According to MACE-MPA-0 (machine-learned potential), VTiO4 (space group Cmmm, no. 65) has a volume per atom of 11 Å3/atom.
As measured, IrSi (Pnma) has a volume of 13.99 Å³/atom (diffraction). According to DFT (PBE), MnP-type IrSi (space group Pnma) has a volume per atom of 14 Å3/atom.
According to DFT (PBEsol), B20 CoGe (space group P2_13, no. 198) has a volume per atom of 12 Å3/atom.
According to DFT (PBE), La2YLuO6 (space group Cm, no. 8) has a volume per atom of 15 Å3/atom.
According to PET-OMat-S (machine-learned potential), In3Al2P3As2 (space group R3m) has a volume per atom of 25 Å3/atom.
As measured, BiInO3 (Pna21) has a volume of 13.99 Å³/atom (diffraction). According to DFT (PBE), BiInO3 (space group R32, no. 155) has a volume per atom of 15 Å3/atom.
At the PET-OMat-S (machine-learned potential) level, GaAlAsSb (space group Pmm2, no. 25) shows a volume per atom of 27 Å3/atom.
At the DFT (PBEsol) level, CsMgCl3 (space group P6_3/mmc, no. 194) shows a volume per atom of 27 Å3/atom.
According to DFT (PBEsol), GeSi5N8 (space group Pm) has a volume per atom of 11 Å3/atom.
According to PET-OMAD-S+D3(BJ) (machine-learned potential), InGaSSe (space group P3m1) has a volume per atom of 24 Å3/atom.
According to PET-OMAD-S+D3(BJ) (machine-learned potential), IrSbTe (space group Pca21) has a volume per atom of 21 Å3/atom.
According to r2SCAN meta-GGA, In3Sn (space group Fm-3m) has a volume per atom of 27 Å3/atom.
At the DFT (PBEsol) level, Ga3Al2P5 (space group Cm) shows a volume per atom of 20 Å3/atom.
At the PET-OMat-S (machine-learned potential) level, FeNiGe2 (space group Pmn2_1, no. 31) shows a volume per atom of 13 Å3/atom.
According to DFT-LDA, CoCu (space group P-6m2, no. 187) has a volume per atom of 11 Å3/atom.
Experiment gives LiNbO3 (R3c) a volume of 10.62 Å³/atom (293 K, diffraction). According to DFT (PBEsol), LiNbO3 (space group C2/m, no. 12) has a volume per atom of 12 Å3/atom.
According to GFN1-xTB (tight binding), wurtzite Si0.5Ge0.5 (space group P6_3mc, no. 186) has a volume per atom of 23 Å3/atom.
At the SevenNet-l3i5 (machine-learned potential) level, AgSbSe2 (space group P4/mmm, no. 123) shows a volume per atom of 24 Å3/atom.
At the PET-OMAD-S (machine-learned potential) level, B2SbAs (space group P-4m2, no. 115) shows a volume per atom of 16 Å3/atom.
At the PBE+D3(BJ) level, NbWS4 (space group Pm, no. 6) shows a volume per atom of 18 Å3/atom.
At the r²SCAN+D3(BJ)-ATM level, TiF2Cl2 (space group Cmmm) shows a volume per atom of 23 Å3/atom.
According to DFT (PBEsol), ordered CoP0.5As0.5 (space group Pmn2_1, no. 31) has a volume per atom of 12 Å3/atom.
Experimentally, MgAu (Pm-3m) has a volume of 17.48 Å³/atom (diffraction). According to PW91, B2 MgAu (space group Pm-3m, no. 221) has a volume per atom of 18 Å3/atom.
At the DFT (PBEsol) level, RuCuAl4 (space group R-3m, no. 166) shows a volume per atom of 16 Å3/atom.